DFT results

At the PBE level, stannous fluoride (space group P41212, tetragonal) shows a volume of 20.0 Å³ per atom. When SnF2 (P212121) is measured, the volume is 18.11 Å³/atom (diffraction).
At the PBE level, LaPt2AlSi (space group I4mm, tetragonal) shows a volume of 19.3 Å³ per atom.
According to r²SCAN, TaSbO4F2 (space group I212121, orthorhombic) has a volume of 18.0 Å³ per atom.
At the HSE06 level, double perovskite barium indium tantalate shows a volume of 14.2 Å³ per atom.
According to r²SCAN, ThMnCuSi2 (space group P42/mmc, tetragonal) has a volume of 17.1 Å³ per atom.
At the PBE level, Mn3RhB (space group P4mm, tetragonal) shows a volume of 11.9 Å³ per atom.
According to r²SCAN, Ba2Pd4Ag3In3 (space group Cmmm, orthorhombic) has a volume of 22.6 Å³ per atom.
At the r²SCAN level, Yb2OsRh3B4 (space group C2) (no spin) shows a volume of 14.3 Å³ per atom.
According to r²SCAN, Zr4Al3 (space group P6/mmm) has a volume of 19.8 Å³ per atom.
At the rev-vdW-DF2 level, LuHCl2 (space group P63/mmc, hexagonal) shows a volume of 18.5 Å³ per atom.
At the PBE level, DyPtAuIn (space group P4/nmm, tetragonal) shows a volume of 20.6 Å³ per atom.
At the r²SCAN level, lithium iron(III) oxide (space group I-42d, tetragonal) shows a volume of 10.8 Å³ per atom.
At the HSEsol level, AgAlTeSe (space group I212121) shows a volume of 26.8 Å³ per atom.
At the r²SCAN+U level, SrSmFeO4 (space group Aem2, orthorhombic) shows a volume of 13.2 Å³ per atom.
According to r²SCAN+rVV10, lead sulfate (space group Cmcm, orthorhombic) has a volume of 14.9 Å³ per atom.
According to r²SCAN+rVV10, Cd(OH)Cl·4H2O (space group P1, triclinic) has a volume of 9.7 Å³ per atom.
According to PBE, Mn3CoB4 (space group Pm, monoclinic) has a volume of 8.2 Å³ per atom.
At the PBE level, TaMnB (space group P-62m, hexagonal) shows a volume of 11.1 Å³ per atom.
At the r²SCAN+D4 level, phosphorus oxybromide (space group Pnma, orthorhombic) shows a volume of 29.5 Å³ per atom. As measured, it has a volume of 29.13 Å³/atom (diffraction).
According to r²SCAN, Ba2(BO3)Br (space group P-3m1, trigonal) has a volume of 21.0 Å³ per atom.
According to r²SCAN, IrF4 (space group Fdd2) has a volume of 12.8 Å³ per atom.
At the HSEsol level, Ba4Al5Te11I (space group I-4, tetragonal) shows a volume of 35.0 Å³ per atom.
At the r²SCAN+rVV10 level, Sm2MgN4S (space group P4/nmm) shows a volume of 17.1 Å³ per atom.
At the r²SCAN+rVV10 level, NaZn4As3 (space group R-3m, rhombohedral) shows a volume of 19.9 Å³ per atom. In experiments on it, the volume is 20.61 Å³/atom (200 K, diffraction).